First-principles data

CaIrO3-type magnesium metasilicate, chromium at the silicon position, sublattice concentration 1/12; DFT-HSE06; calculated max. energy gap near EF: 2.664 eV; calculated energy separation between the highest filled and lowest empty states: 2.664 eV; net magnetic moment of the simulation cell (spin only): 2 μB; maximum local spin moment: 1.800 μB; vs experiment: undoped MgSiO3 (enstatite, Pbca): band gap 8.8 eV (300 K, normal-incidence specular reflectance)
gasparite-(La) (lanthanum orthoarsenate); DFT-HSE06; calculated max. energy gap near EF: 6.408 eV; calculated energy separation between the highest filled and lowest empty states: 6.408 eV
monoclinic Ag₂In₂SiS₆ in Cc, neutral vacant sulfur site (site 5 of 6), 44-atom host supercell; DFT-HSE06; calculated max. energy gap near EF: 2.437 eV; calculated energy separation between the highest filled and lowest empty states: 2.437 eV; vs experiment: undoped Ag2In2SiS6 (monoclinic, Cc): band gap 2.41 eV
triclinic In₄Al₂P₅Sb in P1; DFT-PBEsol; calculated max. energy gap near EF: 0.550 eV; calculated energy separation between the highest filled and lowest empty states: 0.550 eV
rhombohedral Ba₃NiO₄ in R3̄c; DFT-HSE06; calculated max. energy gap near EF: 3.485 eV; calculated energy separation between the highest filled and lowest empty states: 3.485 eV; maximum local spin moment: 1.483 μB
monoclinic Sn₂Ge₃Si₇ in Cm, gallium at the germanium position (next to 2 Ge and 2 Si), sublattice concentration 1/9; optB86b-vdW; calculated max. energy gap near EF: 0.231 eV; calculated energy separation between the highest filled and lowest empty states: 0.000 eV
Cd3Zn4S3Te4 in R3m, Bi substituting for Te (next to 1 Cd and 3 Zn), 1 in 12; DFT-HSE06 (remark: doubtful: the run may have ended in a false, metastable or unconverged electronic or spin state); calculated max. energy gap near EF: 0.594 eV; calculated energy separation between the highest filled and lowest empty states: 0.000 eV; net magnetic moment of the simulation cell (spin only): 0.006 μB; maximum local spin moment: 0.015 μB
trigonal Ba₂CaS₃ in P3̄m1, lanthanum at the barium position, with 25% lanthanum; DD-r²SCANH; calculated max. energy gap near EF: 2.575 eV; calculated energy separation between the highest filled and lowest empty states: 0.000 eV
MgCd2SeTe2 in P1, Sb substituting for Se (next to 2 Cd and 2 Mg), 1 in 6; DFT-HSE06; calculated max. energy gap near EF: 0.724 eV; calculated energy separation between the highest filled and lowest empty states: 0.671 eV; net magnetic moment of the simulation cell (spin only): 1 μB; maximum local spin moment: 0.421 μB
Sr3Sc2Cu2O5Se2 in I4/mmm; DFT-HSE06; calculated max. energy gap near EF: 2.767 eV; calculated energy separation between the highest filled and lowest empty states: 2.767 eV; vs experiment: band gap 2.9 eV
Fr2CdSe2 in Ibam; r²SCAN+D3(BJ)-ATM; calculated max. energy gap near EF: 2.068 eV; calculated energy separation between the highest filled and lowest empty states: 2.068 eV
tetragonal LiCaN in P4₂/mmc; DFT-HSE06; calculated max. energy gap near EF: 2.010 eV; calculated energy separation between the highest filled and lowest empty states: 2.010 eV